Cd4SSeTe2 (Amm2) | r2SCAN0 | mean atomic volume 30.6 Å3/atom
SnMg2SiP4 (I-4) | PBEsol | mean atomic volume 22.7 Å3/atom
CdGe2I6 (C2/m) | LDA | mean atomic volume 33.3 Å3/atom
zinc-blende cadmium sulphide | r2SCAN | mean atomic volume 25.5 Å3/atom; vs measured: volume = 24.81 Å³/atom (diffraction)